SnS2 (Fd-3m, cubic), sheared by +1.2% between the [001] and [110] axes / HLE16 (remark: doubtful) / reciprocal of the direction-averaged inverse hole effective mass: 1.309 m₀
SrMg2P2 (I4/mmm) / r²SCAN / electron effective mass: 0.30 m₀
bcc Sn / MS2 / density of states within about 0.2 eV of the Fermi energy: 0.555 states/eV per atom / mean carrier speed at the Fermi energy: 15.50 10⁵ m/s
Tl2BaCd2Se4 (C2/m), on the lattice of Cs2BaCd2Se4 / HSE06 / computed Eg: 2.39 eV
BaNa2GeSSe3 (Cm), -1% biaxial strain in the (001) plane / r²SCAN / electron effective mass: 0.49 m₀
BaRhAsO6 (P-31c, trigonal) / r²SCAN / ρ_calc: 5.307 g/cm³ / avg. NN distance rNN: 1.950 Å / lattice constant a: 5.073 Å / lattice constant c: 11.55 Å / ⟨dNN⟩ (As site, 6-fold coordination): 1.845 Å
RhPdNi2Sn2 (P4mm) / PET-OMat-S (machine-learned potential) / elastic constant C44: 3.32 GPa / ν_VRH: 0.439
TaNb3Co2Si4 (Cm) / HSE06 / density of states within about 0.2 eV of the Fermi energy: 0.418 states/eV per atom
Pt8Al (I4/mmm, tetragonal), uniaxial strain ∥ [001]: -2% / r²SCAN / density of states within about 0.2 eV of the Fermi energy: 0.865 states/eV per atom / E(ε) − E(0): 2.441 meV per atom / tension-positive uniaxial stress: -2.593 GPa
BaScCuSe3 (Cmcm, orthorhombic), uniaxial strain ∥ [100]: -1.5% / GLLB-SC / computed Eg: 1.73 eV
Rb4K8SbAsBi2 (Imm2, orthorhombic), at 2 GPa / HSE06 / computed Eg: 0.68 eV
Fe3As (Pm-3n, cubic) / LDA / density of states within about 0.2 eV of the Fermi energy: 0.738 states/eV per atom / spin polarization around the Fermi energy: -34.61 % / maximum local spin moment: 2.236 μB
TaTiAl10 (R-3, rhombohedral), biaxial ε∥ = -1%, (11-20) plane / r²SCAN / lattice constant a: 4.959 Å / lattice constant c: 26.33 Å / ρ_calc: 4.393 g/cm³ / avg. NN distance rNN: 2.720 Å / min. Ta–1NN distance: 2.741 Å / maximum first-shell Ta–neighbour separation r_max: 2.890 Å
LaY2B6 (R-3m, rhombohedral), biaxial ε∥ = +2%, (0001) plane / PBEsol / cell volume per atom: 12.8 Å³ per atom
C5H5ClIN (P2_1/m, monoclinic), uniaxial strain ∥ [001]: -2.25%, transverse dimensions constant / HSE06+D3 / avg. NN distance rNN: 1.241 Å / min. N–1NN distance: 1.046 Å / maximum first-shell N–neighbour separation r_max: 1.046 Å
C6H2Br2N2O (P2_12_12_1, orthorhombic), at 1 GPa / rVV10 / cell volume per atom: 13.0 Å³ per atom [expt.: C6H2Br2N2O (P212121) at ambient pressure: volume 13.87 Å³/atom (200 K, diffraction)]
Sc4CoCu3 (P4/mmm, tetragonal), biaxial ε∥ = -2.4%, (001) plane / HSE06 / density of states within about 0.2 eV of the Fermi energy: 0.509 states/eV per atom / spin polarization around the Fermi energy: -1.70 %
Pt6AgAu (P4/mmm), +1.5% biaxial strain in the (001) plane / r2SCAN-L / cell volume per atom: 16.3 Å³ per atom
HgB2GeO6 (R-3, rhombohedral), biaxial ε∥ = -0.75%, (11-20) plane / HSE06 / computed minimum direct energy gap: 4.118 eV
SrNiGe2 (Cmcm), -2.4% biaxial strain in the (010) plane / PBEsol / cell volume per atom: 18.8 Å³ per atom
Co3Pd2Ge3 (P3m1, trigonal) / AM05 / total magnetic moment per atom: 0.25 μB per atom
CsZnP (P-6m2, hexagonal) / PBEsol / lowest ω_opt(Γ) (< 0 if imaginary): 68.09 1/cm
Ba2Mo2NO5 (P4/mmm, tetragonal) / LDA (remark: doubtful: it includes the strain energy of another functional's geometry) / enthalpy of formation: -2.63 eV/atom
CaIn2Te4 (I422, tetragonal), biaxial ε∥ = -3%, (001) plane / PBEsol / cell volume per atom: 30.9 Å³ per atom